Experiment gives Cr2HgS4 (Fd-3m) an optical gap of 1.4 eV (spinel, 298 K). Calculations on spinel Cr₂HgS₄ (r2SCAN-optimized structure) with PBE0 yield a calculated band-gap energy of 1.68 eV.

When LiF (Fm-3m) is measured, the band gap is 13.7 eV (single crystal, direct). Calculations on cubic LiF (No. 225) (r2SCAN-optimized structure) with G0W0@r²SCAN yield a calculated band-gap energy of 14.83 eV.

With PBE+D3, we obtain for cubic spinel Ge₃N₄ a calculated band-gap energy of 2.12 eV.

Calculations on monoclinic FePS₃ (No. 12) (r2SCAN+rVV10 optimized structure) with LAK yield a calculated band-gap energy of 0.68 eV.

In experiments on PbBr2 (Pnma), the band gap is 4.1 eV (8 K, two-photon excitation spectroscopy). Calculations on cotunnite-type PbBr₂ (No. 62) with PBE+D3 yield a calculated band-gap energy of 3.12 eV.

In experiments on CoSe2 (Pa-3), the band gap is 0 eV (pyrite, a metal, no gap). Calculations on cubic CoSe₂ (No. 205) with B3LYP yield a calculated band-gap energy of 0.69 eV.

With HSE06, we obtain for scheelite WSrO₄ (r2SCAN-optimized structure) a calculated band-gap energy of 6.06 eV.

With HSE06+D3, we obtain for monoclinic MoAg₂I₄O₁₄ (No. 15) a calculated band-gap energy of 3.47 eV.

Experimentally, ZrGeTe4 (Cmc21) has an optical gap of 0.5 eV (roughly, an indirect gap, at room temperature, from a Tauc plot, on bulk flakes). With HSEsol, we obtain for orthorhombic ZrGeTe₄ (No. 36) a calculated band-gap energy of 0.71 eV.

With r²SCAN with its own U and V, we obtain for double perovskite TiMgLa₂O₆ (r2SCAN-optimized structure) a calculated band-gap energy of 4.66 eV.

In experiments on VCl3 (R-3), the band gap is 2.08 eV (film, 1 layer, 4.3 K, scanning tunnelling spectroscopy). With r²SCANh, we obtain for rhombohedral VCl₃ (No. 148) a calculated band-gap energy of 2.21 eV.

With HISS, we obtain for orthorhombic Lu₇CsSe₁₁ (No. 64) (r2SCAN+rVV10 optimized structure) a calculated band-gap energy of 2.61 eV.

When InNaO2 (R-3m) is measured, the band gap is 3.9 eV (powder). Calculations on rhombohedral InNaO₂ (No. 166) with r2SCAN yield a calculated band-gap energy of 2.69 eV.

When GeO2 (P3121) is measured, the band gap is 6.6 eV (hexagonal, quartz type). Calculations on α-quartz GeO₂ (No. 152) with HSE06+D3 yield a calculated band-gap energy of 5.57 eV.

Experimentally, Li2O (Fm-3m) has a band gap of 8.0 eV. With HSE06, we obtain for cubic Li₂O (No. 225) (r2SCAN-optimized structure) a calculated band-gap energy of 6.65 eV.

With vdW-DF3-opt2, we obtain for covellite CuS (P63/mmc) a calculated band-gap energy of 0.00 eV.

Measurements on PbTe (Fm-3m) find a band gap of 0.32 eV (direct). With G0W0@HSE06, we obtain for B1 PbTe (r2SCAN+rVV10 optimized structure) a calculated band-gap energy of 1.29 eV.

With BEEF-vdW, we obtain for szomolnokite (FeSO₄·H₂O) (No. 15) a calculated band-gap energy of 0.75 eV.

Measurements on Li2In2SiSe6 (Cc) find a band gap of 2.54 eV (powder). Calculations on Li2In2SiSe6 (Cc) (on the r2SCAN+rVV10 structure) with G0W0@PBE yield a calculated band-gap energy of 2.76 eV.

Measurements on CuAlS2 (I-42d) find a band gap of 3.49 eV (chalcopyrite, direct). With HSE06, we obtain for chalcopyrite CuAlS2 (I-42d) (on the r2SCAN structure) a calculated band-gap energy of 3.15 eV.

Calculations on Ruddlesden-Popper ZrBa₂S₄ with PBEsol yield a calculated band-gap energy of 0.46 eV.

Calculations on wolframite-type TaInO₄ with r2SCAN yield a calculated band-gap energy of 4.24 eV.

In experiments on MnFe2O4 (Fd-3m), the optical gap is 1.5 eV (nanostructure, 6 nm, diffuse reflectance). Calculations on spinel MnFe2O4 (Fd-3m) (on the r2SCAN+U structure) with G0W0@r²SCAN+U with spin-orbit coupling yield a calculated band-gap energy of 1.82 eV.

Calculations on normal spinel Al₂MgO₄ with MS2 yield a calculated band-gap energy of 5.78 eV.